Within hybrid DFT (HSE06), BaSmMn2O5 (P4/nmm) (remark: 4f moments left out) is found to have a largest atomic moment of 3.93 μB and a magnetisation of 0.00 T.
Within DFT (r2SCAN), Co2FeTa (#225) is found to have a largest atomic moment of 3.24 μB, a magnetisation of 1.42 T, a size of the spin polarisation at Fermi level of 5 % and a lead of parallel spins over the best other order of 80 meV per magnetic atom.
Within DFT (r2SCAN), CuBiF6 (#148) is found to have a largest atomic moment of 1.20 μB, a magnetisation of 0.00 T and a lead of parallel spins over the best other order of -10 meV per magnetic atom.
Within r2SCAN+U, Tl3Mo2Cl9 (R3m) is found to have a largest atomic moment of 2.07 μB and a magnetisation of 0.00 T.
Fe2NaKO4 (#20) was studied in DFT (PBE), where its largest atomic moment equals 3.20 μB, its magnetisation equals 0.00 T and its lead of parallel spins over the best other order equals -639 meV per magnetic atom.
Within DFT (r2SCAN), Fe4Bi2O9 (#55) (remark: the magnetic order is undecided) is found to have a largest atomic moment of 3.81 μB. Measurements on it find an ordered moment of 3.52 μB (single crystal, for Fe, 15 K, single-crystal neutron diffraction).
CrBaRb2I6 (#2) was studied in r2SCAN+rVV10 (remark: the magnetic order is undecided), where its largest atomic moment equals 3.70 μB, its magnetisation equals 0.00 T and its lead of parallel spins over the best other order equals 0.0 meV per magnetic atom.
Sn2Mn2Ba (#139) was studied in DFT (r2SCAN), where its largest atomic moment equals 4.15 μB, its magnetisation equals 0.00 T, its size of the spin polarisation at Fermi level equals 0.0 % and its lead of parallel spins over the best other order equals -95 meV per magnetic atom.
Within DFT (r2SCAN), MnTcF6 (P42nm) is found to have a largest atomic moment of 4.17 μB, a magnetisation of 0.00 T and a lead of parallel spins over the best other order of -29.7 meV per magnetic atom.
Within DFT (r2SCAN), MgFe2CrO6 (Ima2) (remark: the magnetic order is undecided) is found to have a largest atomic moment of 3.76 μB, a magnetisation of 0.00 T and a lead of parallel spins over the best other order of -199 meV per magnetic atom.
Co2HfSi (P63/mmc) was studied in r2SCAN+rVV10, where its largest atomic moment equals 0.74 μB, its magnetisation equals 0.00 T and its size of the spin polarisation at Fermi level equals 0.0 %.
Within DFT (r2SCAN), Fe4CuP (P-3m1) is found to have a largest atomic moment of 2.81 μB, a magnetisation of 1.72 T, a size of the spin polarisation at Fermi level of 24 % and a lead of parallel spins over the best other order of 84.5 meV per magnetic atom.